DFT results

cubic Laves phase ZrCo$_{2}$
functional: TM
D(E) averaged from about 0.4 eV below to about 0.4 eV above E$_{F}$: 1.261 states/eV per atom

Ag8 Cu4 La1 (C2/m), Pd dopant on an Ag site (14-fold site), substitution level 1/16
functional: PET-MAD-S 1.6 (machine-learned potential)
ΔE$_{sub}$: -0.6 eV

Cd1 Cl1 O2 Sb1(010) surface (P2$_{1}$/m), film 8.0 angstroms in thickness
functional: HSE06
E$_{vac}$ − E$_{CBM}$: 3.1 eV

Zr6RuIn2 (P-62m)
functional: PET-MAD-S 1.6 (machine-learned potential)
elastic stiffness coefficient c$_{44}$: 54.03 GPa
ν$_{H}$: 0.321
polycrystalline longitudinal sound velocity: 4.467 km s⁻¹
speed of sound (shear waves, polycrystal): 2.295 km s⁻¹
Debye temperature derived from elastic moduli: 272.9 K

Al2 C1 Nb3 (P4$_{1}$32), Ni dopant on an Al site, substitution level 1/8
functional: HSE06
calculated electronic gap between occupied and empty levels: 0.000 eV

C5 Ta2 W1 Zr2 (C2/m), Ti dopant on a Zr site, substitution level 1/6
functional: PET-OMat-S (machine-learned potential)
ΔE$_{sub}$: 0.2 eV

As1 Ga4 In1 P4 (R3m), neutral As-on-Ga antisite defect (site 4 of 4), 30-atom simulation cell
functional: HSE06
average outward relaxation of the first-neighbor shell around the defect: 0.126 Å
maximum change in position of a host atom: 0.146 Å

Nb2CuC (P63/mmc), (11-20) surface, 6.2 Å film
functional: PBEsol
D(E) averaged from about 0.2 eV below to about 0.2 eV above E$_{F}$: 0.749 states/eV per atom

Zr6Ga2Al (P-62m), (10-10) surface, 6.5 Å film
functional: PBEsol
WF: 3.7 eV

Ni4 Zn1(10$\bar{1}$1) surface (R$\bar{3}$m), film 8.6 angstroms in thickness
functional: HISS
calculated VBM–CBM gap: 0.0 eV

S5 Se1 Zn6 (C2)
functional: PBE0
calculated widest band gap in the vicinity of the Fermi level: 3.674 eV
calculated electronic gap between occupied and empty levels: 3.674 eV

Pt7 Sn1 (Fm$\bar{3}$m), Zn dopant on a Sn site, substitution level 1/4
functional: r2SCAN+SOC
D(E) averaged from about 0.4 eV below to about 0.4 eV above E$_{F}$: 0.927 states/eV per atom

Ta2NbIn2S6 (C2)
functional: optPBE-vdW
D(E) averaged from about 0.4 eV below to about 0.4 eV above E$_{F}$: 0.270 states/eV per atom

In1 Sb2 Te4 (R$\bar{3}$m)
functional: HSE06+D3(BJ)
D(E) averaged from about 0.2 eV below to about 0.2 eV above E$_{F}$: 0.377 states/eV per atom

Ag1 Cu2 La8(110) surface (C2/m), film 14.8 angstroms in thickness
functional: r2SCAN+SOC
WF: 2.7 eV

Pb2 S1 Se1(110) surface (I4$_{1}$/amd), film 8.5 angstroms in thickness
functional: LDA
calculated VBM–CBM gap: 1.1 eV
measured: bulk PbS0.5Se0.5 (alloy, Fm-3m): band gap = 0.33 eV (300 K)

Hf2 Mo1 O6 (C2/m)
functional: r2SCAN
D$_{calc}$: 9.179 g/cm3
mean distance to the closest neighbouring atom: 2.064 Å
cell parameter along the b axis: 3.300 Å
c: 4.037 Å
β (conventional cell): 104.9 deg
mean bond length at the Hf site for 7-fold coordination: 2.141 Å

half-Heusler HoAuPb(110) surface, film 4.8 angstroms in thickness
functional: PBEsol+SOC
D(E) averaged from about 0.2 eV below to about 0.2 eV above E$_{F}$: 1.766 states/eV per atom
max. atomic spin moment m$_{s}$: 3.318 μB
largest magnitude of the atomic orbital moment μ$_{L}$: 3.633 μB

Al2Se2Te (I41md)
functional: r2SCAN
lattice parameter a: 7.319 Å
c: 10.79 Å
D$_{calc}$: 3.902 g/cm3
mean distance to the closest neighbouring atom: 2.446 Å
mean bond length at the Se site for 3-fold coordination: 2.436 Å

La8As4PSe3 (R-3m), Sr substituting for La (next to 3 As and 3 Se), 1 in 16
functional: mBEEF
remark: doubtful: it includes the strain energy of another functional's geometry
ΔE$_{sub}$: 0.2 eV

Ag1 Ba2 N1 Rh1 (P4/mmm), Mn dopant on an Ag site, substitution level 1/6
functional: r2SCAN
D(E) averaged from about 0.4 eV below to about 0.4 eV above E$_{F}$: 0.433 states/eV per atom
spin polarisation near the Fermi level: -8.35 %
net spin magnetisation per cell: 4.782 μB
max. atomic spin moment m$_{s}$: 4.759 μB

Ba2La4As3N2 (I4/mmm)
functional: r2SCAN
mean atomic volume: 28 Å³ per atom

Al1 Ga1 P2(001) surface (P2$_{1}$/m), film 12.9 angstroms in thickness
functional: PBEsol
ionization energy: 5.1 eV

Fe1 Ir2 Rh1(100) surface (I4/mmm), film 5.7 angstroms in thickness
functional: r2SCAN
mean distance to the closest neighbouring atom: 2.624 Å
distance between the top and bottom atomic planes of the slab: 3.747 Å
shortest interatomic distance: 2.610 Å